Calculated properties

MnCO3 (P2/c) by r2SCAN+U -> B/G ratio 3.11, longitudinal elastic wave velocity (v_l) 6.59 km s⁻¹, shear sound velocity 3.13 km s⁻¹, average sound velocity 3.52 km s⁻¹, Debye temperature (Θ_D) 475 K, minimum lattice contribution to the thermal conductivity 1.5 W/mK
Ti2PdPt5 (Pbam) by DFT-r2SCAN -> ΔH_f -0.89 eV/atom
Li5GaO4 (Pmmn) by DFT-r2SCAN -> nearest-neighbour Ga–O distance 1.84 Å, nearest-neighbour Li–O distance 1.91 Å
Cu3InCr8S16 (R3m) by DFT-r2SCAN -> average Cu Bader charge 0.64 e, average In Bader charge 1.37 e, average Cr Bader charge 1.40 e, average S Bader charge -0.91 e
Chevrel-phase EuMo6Se8 by DFT-r2SCAN -> PDOS(E_F) of europium 5d orbitals per eV per atom of Eu 0.099, PDOS(E_F) of europium 4f orbitals per eV per atom of Eu 3.63, PDOS(E_F) of molybdenum 4d orbitals per eV per atom of Mo 0.61, PDOS(E_F) of selenium 4p orbitals per eV per atom of Se 0.25
Cu3Au8In2 (Cmmm) by DFT-r2SCAN -> PDOS(E_F) of copper 3d orbitals per eV per atom of Cu 0.089, PDOS(E_F) of gold 5d orbitals per eV per atom of Au 0.089, PDOS(E_F) of indium 5s orbitals per eV per atom of In 0.097, PDOS(E_F) of indium 5p orbitals per eV per atom of In 0.54
Mn2SiO4 (Pnma) by r2SCAN+U -> B/G ratio 2.43, longitudinal elastic wave velocity (v_l) 6.96 km s⁻¹, shear sound velocity 3.59 km s⁻¹, average sound velocity 4.01 km s⁻¹, Debye temperature (Θ_D) 528 K, minimum lattice contribution to the thermal conductivity 1.5 W/mK; vs expt.: longitudinal speed of sound 6.988 km/s (olivine, single crystal, 298 K, Hill average of single-crystal constants, resonance), transverse speed of sound 3.634 km/s (300 K, isotropic average, from elastic constants), mean speed of sound 4.05 km/s (measured elastic constants), Debye temperature 535.2 K (olivine, single crystal, 298 K, from elastic constants, Hill average of single-crystal constants, resonance)
BiMnTeO6 (P21/c) by r2SCAN+U -> effective electron mass at 23° to the a direction 1.5 mₑ, m_e* (4° from [101]) 4.3 mₑ, conduction-band effective mass along b 34 mₑ
Co3Pt5 (Cmmm) by DFT-r2SCAN -> nearest-neighbour Co–Pt distance 2.63 Å, smallest platinum–platinum separation d_min 2.71 Å
C6H7BrO4 (P-1) by r2SCAN+rVV10 shifted to the HSE06 gap -> refractive index n for 589 nm light polarised at 37° to the c axis 1.62, refractive index for 589 nm light polarised at an angle of 20° to the a-axis 1.68, n(589 nm) at 49° from the b axis 1.69
AgCrP2Se6 (C2) by r2SCAN+rVV10 -> B/G ratio 1.90, longitudinal elastic wave velocity (v_l) 3.29 km s⁻¹, shear sound velocity 1.83 km s⁻¹, average sound velocity 2.03 km s⁻¹, Debye temperature (Θ_D) 212 K, minimum lattice contribution to the thermal conductivity 0.47 W/mK
Mn3Al9Si (P63/mmc) by DFT-r2SCAN -> net magnetization 0.41 Bohr magnetons per atom